Simulation summary

AlN by HSE06@PBE → calculated bandgap 5.54 eV [measured: band gap = 6.2 eV (wurtzite, 298 K)]
YSc3GaN5 (I4mm) by AM05 (remark: doubtful: the gap is so narrow that the bands may be crossed or inverted) → calculated bandgap 0.04 eV
WMoTe4 (P-6m2), +3% biaxial strain in the (0001) plane, other dimensions held by LDA → calculated bandgap 0.49 eV
Pb6PAs3 (R-3m) by HSE06 → calculated bandgap 0.00 eV
SnSiO4 (Imm2) by HSEsol → calculated bandgap 4.64 eV
MoS2, 2D slab, -0.8% biaxial strain in its plane by HSE06 → calculated bandgap 2.43 eV
Cd2Zn2S3Se (P3m1) by GLLB-SC → calculated bandgap 2.26 eV
tetragonal perovskite SrZrO3 by HSE06@PBE → calculated bandgap 5.55 eV
fluorite CdF2 (Fm-3m), on the lattice of CaF2 by r²SCAN+D3(BJ) → calculated bandgap 3.71 eV [measured: unstrained CdF2 (cubic fluorite, Fm-3m): band gap = 8.0 eV]
CaC6 (Pm-3m), on the lattice of CaB6 by LDA → calculated bandgap 0.00 eV [measured: unstrained CaC6 (R-3m): band gap = 0 eV (a metal, no gap)]
Nb3Co3Ge2Si (P-62m), -2% biaxial strain in the (10-10) plane by PBE → calculated bandgap 0.00 eV
LaCuNCl (R3m), at 3 GPa by PBE+D3 → calculated bandgap 2.12 eV
K4OI2 (I4/mmm), +2% biaxial strain in the (100) plane by HSE06@PBE → calculated bandgap 2.64 eV
AlBN2 (Cm), +1.5% uniaxial strain along [010] by PBEsol → calculated bandgap 2.37 eV
GaAlN2 (P3m1) by TPSS → calculated bandgap 2.64 eV
NaTlO (P63mc) by PBE0@PBE → calculated bandgap 2.42 eV
rutile (TiO2), +1% uniaxial strain along [100] by HSE06 → calculated bandgap 3.40 eV [measured: unstrained TiO2 (rutile, P42/mnm): band gap = 3.06 eV (298 K)]
BC8 Si, +2% biaxial strain in the (001) plane by LDA → calculated bandgap 0.00 eV [measured: unstrained Si (Ia-3): band gap = 0.03 eV (far-infrared transmission)]
In4Se3S (P3m1), -1.5% biaxial strain in the (0001) plane by HSE06@PBE → calculated bandgap 1.40 eV
PbCdTe2 (Pmn21) by PBEsol → calculated bandgap 0.46 eV
Cd4HgZnS6 (Cm), at 4 GPa by HSE06@PBE → calculated bandgap 1.83 eV
Ni4TiGeO8 (F-43m), +2.25% biaxial strain in the (111) plane by PBE → calculated bandgap 0.65 eV
InFeO3 (P63/mmc), +3.6% shear strain between [0001] and [11-20] by LDA → calculated bandgap 0.00 eV
I2O5 (P21/c), -1.5% biaxial strain in the (010) plane by SCAN → calculated bandgap 3.03 eV
InGa3Al2N6 (Cm) by PBEsol → calculated bandgap 1.74 eV
InAlN2 (P3m1) by HSE06@PBE → calculated bandgap 1.69 eV [measured: Al0.5In0.5N (alloy, wurtzite, P63mc): optical gap = 2.56 eV (film, sputtered on sapphire, degenerate n-type 10^20-10^21 cm-3, Burstein-Moss shifted)]
CrMnO4 (Cmmm), at 10 GPa by PBEsol → calculated bandgap 0.00 eV
GaAlSb2 (P3m1), -3% biaxial strain in the (11-20) plane by PBE0 → calculated bandgap 1.08 eV
beta-Ga2O3 by HSE06@PBE → calculated bandgap 4.01 eV [measured: band gap = 4.6 eV (beta, monoclinic, powder, 300 K, diffuse reflectance)]
ZrO2 (Pnma) by PBE → calculated bandgap 4.01 eV [measured: ZrO2 (phase not stated): band gap = 5.8 eV (gate oxide)]
Zr3TiO8 (Amm2) by PBEsol → calculated bandgap 2.73 eV
orthorhombic RbH2PO4 (Fdd2) by PBE → calculated bandgap 5.19 eV